Computed values

At the GGA-PBE level, monoclinic AlB2N3 (Cm) (+2% uniaxial strain along [001]) shows a static permittivity of 8.6. At the PET-OMAD-S+D3(BJ) (machine-learned potential) level, monoclinic CuLiO2 (C2/m) (at 5 GPa) shows a volume of 8.4 Å³/atom. According to GLLB-SC, HfSnS2Se2 (P3m1) (-4.5% biaxial strain in the (0001) plane) has a hole mass (harmonic mean over directions) of 0.384 m_e. According to r²SCAN+D3(BJ), hexagonal lanthanum chloride (remark: doubtful) has a hole mass (harmonic mean over directions) of 1.689 m_e. According to MACE-MPA-0 (machine-learned potential), orthorhombic AlCuPt (Fmmm) (remark: without LO-TO splitting) has a top optical phonon of 347 cm-1. At the r²SCAN+D3(BJ) level, monoclinic ordered In0.75Ga0.25Te0.25Se0.75 (Pm) (-2.25% biaxial strain in the (001) plane, other dimensions held) shows a hole mass (harmonic mean over directions) of 0.262 m_e, an energy relative to the unstrained cell of 9.450 meV/atom and a mean in-plane stress, positive in tension of -2.318 GPa. According to r²SCAN, cubic perovskite CaNbO3 (Pm-3m) has a Poisson's ratio (Hill average) of 0.339, a longitudinal speed of sound in a polycrystal of 7.809 km/s, a transverse speed of sound in a polycrystal of 3.858 km/s and an elastic Debye temperature of 551.6 K. According to GGA-PBE, AlAs (aluminum arsenide) (+1% biaxial strain in the (111) plane) has a volume of 23.9 Å³/atom. When unstrained AlAs (F-43m) is measured, the volume is 22.67 Å³/atom (diffraction). At the GGA-PBEsol level, monoclinic ordered Hf0.5Ti0.5O2 (P21/m) (remark: doubtful) shows a mean electron mass of 2.78 m_e. According to MACE-MPA-0 (machine-learned potential), hexagonal CdCaAsBr (P-6m2) (remark: without LO-TO splitting) has a top optical phonon of 214 cm-1. At the r²SCAN+rVV10 level, rhombohedral Pb2Si3CGe4 (R3m) shows a calculated band gap of 0.00 eV. According to PBE+D3(BJ), rhombohedral ReSTe (R3m) (at 1.5 GPa) has a lattice constant a of 3.212 Å, a lattice constant c of 19.34 Å, a density of 9.968 g/cm³, a mean distance to the nearest neighbour of 2.492 Å, a shortest distance from S to its first shell of neighbours of 2.349 Å and a longest distance from S to its first shell of neighbours of 2.349 Å. According to r²SCAN, HfSiC2 (R3m) has a volume of 13.1 Å³/atom. At the PBE+D3(BJ) level, hexagonal ordered InSe0.5S0.5 (P-6m2) (+2% biaxial strain in the (0001) plane) shows a volume of 28.4 Å³/atom. According to r²SCAN+rVV10, a 2D slab of MgI2 (magnesium iodide) has an electron affinity of 2.42 eV. At the GGA-PBEsol level, hexagonal AuScP (P-62m) shows an energy of formation of -0.82 eV/atom.